Calculated properties

Task: estimate the r2SCAN result for tetragonal Au4Si [I-42m].
Answer: theoretical band gap 0.0 eV

Q: What does N12 give for tetragonal Ba2AgPO6 [I4/m]?
A: The theoretical band gap is 0.0 eV.

Task: estimate the mBEEF result for rhombohedral CuMn2SnO6 [R3] (remark: doubtful: it includes the strain energy of another functional's geometry).
Answer: formation energy -1.6 eV per atom

When Ca3GeO (Imma) is measured, the optical gap is 0.8 eV (from a Tauc plot for a direct gap, at room temperature, by diffuse reflectance, on a pressed powder).
Task: estimate the HSE03 result for orthorhombic Ca3GeO [Imma] (+2.25% biaxial (001) strain at constant perpendicular cell length).
Answer: theoretical smallest direct gap 0.500 eV